Calculated properties

| Compound | Symmetry | Case | Method | Remark | Result | experiment |
|---|---|---|---|---|---|---|
| monoclinic cadmium metasilicate (CdSiO$_3$) | C2/m, monoclinic | (100) surface, 6.7 Å film | PBE | - | electron affinity 4.68 eV | - |
| triclinic Ge$_2$Si$_5$ | P1, triclinic | neutral Si vacancy (VSi) (site 8 of 10), 28-atom cell | GFN1-xTB (tight binding) | - | computed occupied-unoccupied gap 0.000 eV | - |
| monoclinic Cd$_4$P$_6$ICl | C2, monoclinic | - | PET-OMat-S (machine-learned potential) | - | isotropic shear modulus μ (Hill approximation) 21.57 GPa; E$_{Hill}$ 54.66 GPa; highest zone-center phonon frequency of the computed cell 444.6 1/cm; mixing energy relative to Cd$_2$P$_3$Cl and Cd$_2$P$_3$I in the C2/c structure 3.328 meV/atom; VRH Poisson's ratio 0.267; longitudinal wave velocity of the polycrystalline aggregate 3.851 km/s | - |
| chalcopyrite copper gallium selenide | I$\bar{4}$2d, tetragonal | neutral Ga-on-Cu antisite defect (GaCu), 32-atom cell, from the pure elements | PET-MAD-S 1.6+D3(BJ) (machine-learned potential) | - | formation energy 0.98 eV | - |
| hexagonal niobium molybdenum sulfide (NbMoS$_4$) | P$\bar{6}$m2, hexagonal | under +3% of biaxial strain in the (0001) plane | PBEsol | doubtful | DOS near E$_F$ (about ±0.4 eV) 0.378 states/eV per atom | - |
| Pd3Ni3Ge2Si | Pm | - | PBE | - | DOS near E$_F$ (about ±0.4 eV) 0.305 states/eV per atom | - |
| Al5InN6 | C2/m | (010) surface, 13.3 Å film | PBE0@PBE | - | computed min. direct gap 2.142 eV | - |
| hexagonal ordered W$_{0.5}$Mo$_{0.5}$N | P6$_3$/mmc, hexagonal | (11$\bar{2}$0) surface, 4.3 Å film | PW91 | - | DOS near E$_F$ (about ±0.2 eV) 0.524 states/eV per atom | - |
| titania(B) | - | (001) surface, 12.7 Å film | PBE | - | ionization energy 6.91 eV | TiO2 (P42/mnm): ionisation energy 7.36 eV (single crystal, (001) face, photoelectron spectroscopy) |
| LaTaO4 | I-4m2 | (100) surface, 10.0 Å film | PBE | - | ionization energy 5.23 eV | - |
| AuAg3 | C2/m | (001) surface, 9.8 Å film | LDA | - | DOS near E$_F$ (about ±0.2 eV) 0.273 states/eV per atom | - |
| monoclinic cadmium tin oxide (CdSn$_2$O$_3$) | C2/m, monoclinic | (100) surface, 13.7 Å film | r2SCAN | - | surface energy γ 0.64 J/m2 | - |
| gallium(II) selenide (GaSe) | - | neutral Se vacancy (VSe) in a sheet, 36-atom cell, Se-rich | revPBE+D3(BJ) | doubtful: it includes the strain energy of another functional's geometry | formation energy 2.71 eV | - |
| 3C-carborundum | F$\bar{4}$3m, cubic | Ge dopant on a Si site (GeSi), 1 in 16 | PBEsol | - | lattice constant a 4.372 angstrom; average bond length at the dopant site (4 nearest neighbors) 1.959 angstrom; volume change per atom 0.873 % | - |
| A15 Nb3Sn | Pm-3n | neutral Sn vacancy, 32-atom cell, Sn-rich | r2SCAN | - | formation energy 4.70 eV | - |
| rhombohedral scandium indium gallium oxide (ScInGa$_2$O$_6$) | R3, rhombohedral | - | PBEsol | - | lattice constant a 5.212 angstrom; lattice parameter c 13.77 angstrom | - |
| hexagonal Co-Fe compound CoFe | P$\bar{6}$m2, hexagonal | (11$\bar{2}$0) surface, 6.1 Å film | PBEsol | doubtful | maximum local spin moment 2.941 μ_B | - |
| Al2AsSb | P-4m2 | neutral Al vacancy, 32-atom cell, from the pure elements | PBEsol | - | formation energy 2.75 eV | - |
| TiAl2N3 | Pmmn | (010) surface, 8.2 Å film | PBE+rVV10L | - | workfunction 3.03 eV | - |
| beta-elemental tin | - | (110) surface, 4.1 Å film | LDA | doubtful: it includes the strain energy of another functional's geometry | surface energy γ 0.64 J/m2 | Sn (I41/amd): mean surface energy 0.68 J/m² (solid at melting point) |
| rhombohedral Ga$_2$CS | R3m, rhombohedral | neutral Ga vacancy (VGa) (3-fold site), 28-atom cell | rVV10 | - | maximum local spin moment 0.165 μ_B | - |
| CsCl-type MnPd | - | - | PBEsol | - | DOS near E$_F$ (about ±0.4 eV) 0.578 states/eV per atom; maximum local spin moment 3.770 μ_B | MnPd (P4/mmm): ordered moment 4.4 μB (for Mn, neutron diffraction) |
| tetragonal Ti-Ni-In compound Ti$_2$Ni$_2$In | P4$_2$/mnm, tetragonal | (100) surface, 3.4 Å film | PBEsol | - | mean nearest-neighbour distance 2.413 angstrom; z$_{max}$ − z$_{min}$ of the slab's atomic positions 1.796 angstrom; minimum atomic pair distance r$_{min}$ 2.350 angstrom | - |
| ScInN2 | P-6m2 | neutral N interstitial, 32-atom cell | PBEsol | - | net μ$_{spin}$ per cell 1 μ_B; maximum local spin moment 0.298 μ_B | - |